{"formula": "rhombohedral mercury indium bismuth telluride HgIn4Bi4Te", "sg": "R3m, rhombohedral", "xc": "LDA", "remark": "doubtful: it includes the strain energy of another functional's geometry", "formation energy from the elements [eV per atom]": 0.0}
{"formula": "Pu3Pb", "sg": "P4mm", "xc": "rev-vdW-DF2", "remark": "doubtful: it includes the strain energy of another functional's geometry", "formation energy from the elements [eV per atom]": -0.3}
{"formula": "rhombohedral intermetallic AmBi", "sg": "R-3m, rhombohedral", "xc": "LDA", "formation energy from the elements [eV per atom]": -0.6}
{"formula": "Pb3ZrTi2O9", "sg": "P4/mmm", "xc": "r²SCAN", "formation energy from the elements [eV per atom]": -2.6}
{"formula": "hexagonal intermetallic MoAu7", "sg": "P-6m2, hexagonal", "xc": "PET-OMat-S (machine-learned potential)", "formation energy from the elements [eV per atom]": 0.2}
{"formula": "tetragonal ordered Pb3CdTe0.5S0.5Se3", "sg": "I4mm, tetragonal", "xc": "GGA-PBEsol", "formation energy from the elements [eV per atom]": -0.5}
{"formula": "tetragonal intermetallic Sc2RuAu", "sg": "P4_2/mmc, tetragonal", "xc": "r²SCAN", "formation energy from the elements [eV per atom]": -0.8}
{"formula": "rutile germanium oxide", "lab value": "formation enthalpy = -580.1 kJ/mol (298.15 K)", "xc": "optPBE-vdW", "formation energy from the elements [eV per atom]": -1.8}